Compound & Symmetry & Theory & Remark & Result & experiment \\
\hline
orthorhombic Sb2Se3 & - & hybrid DFT (HSE06) & without LO-TO splitting & highest Γ-point phonon frequency 243 1/cm & highest zone-centre phonon = 213 cm⁻¹ (at 300 K, by Raman spectroscopy, on a single crystal) \\
zinc-blende BeSe & - & SCAN & - & calculated direct band gap 4.97 eV & smallest direct gap = 5.5 eV (zincblende, direct gap at zone centre) \\
B4Tb & P4/mbm, No. 127 & DFT (LDA) & - & single-crystal elastic constant C33 472 GPa; single-crystal elastic constant C44 126 GPa; single-crystal elastic constant C66 140 GPa & - \\
zinc-blende CdSe & - & OFR2 & - & atomic volume 28.1 Å³ per atom & CdSe (P63mc): volume = 28.05 Å³/atom (diffraction) \\
AlB2-type B2Lu & - & r2SCAN+D4 & - & atomic volume 11.0 Å³ per atom & volume = 11.26 Å³/atom (diffraction) \\
spinel Ga2O4Zn & Fd-3m, No. 227 & DFT (r2SCAN) & - & calculated E_gap 3.19 eV & - \\
BBr3O7Pb7 & C2/c, No. 15 & revTPSS & - & formation energy from the elements -1.29 eV/atom & - \\
zinc-blende InP & F-43m & DFT (LDA) & - & εs 14.3 & static permittivity = 12.4 (300 K) \\